When tetragonal FeS is calculated with derived from a Pourbaix diagram (r2SCAN, with tabulated energies of ions and oxides), the max. ΔG<sub>pbx</sub> per Fe atom (pH 0, −0.2 to 0.2 V) is 0.81 eV.